PBE gives CdCu2O3 (I-4m2) a mean atomic volume of 12.8 Å3/atom.
PBEsol predicts that La3Ti2N3O4 (I-4m2) (under an applied pressure of 8 GPa) has a mean atomic volume of 12.5 Å3/atom.
PET-OMAD-S (machine-learned potential) gives Ru2CoPdSi8 (R3m) (under an applied pressure of 6 GPa) a mean atomic volume of 13.9 Å3/atom.
PBE predicts that Cr2Si (P-3m1) (-0.8% biaxial strain in the (11-20) plane) (remark: doubtful) has a mean atomic volume of 11.8 Å3/atom.
PBEsol predicts that CoS (P63/mmc) (at 2 GPa) has a mean atomic volume of 11.8 Å3/atom. When CoS (P63/mmc) at ambient pressure is measured, the volume is 12.66 Å³/atom (diffraction).
r2SCAN predicts that InGaTe2 (I4/mcm) (at 4 GPa, starting from the I4/mcm structure) has a mean atomic volume of 27.3 Å3/atom.
PET-OMAD-S (machine-learned potential) predicts that BaAlSi (P-6m2) has a mean atomic volume of 26.9 Å3/atom.
PBEsol predicts that Ba3Ca (P63/mmc) has a mean atomic volume of 48.2 Å3/atom.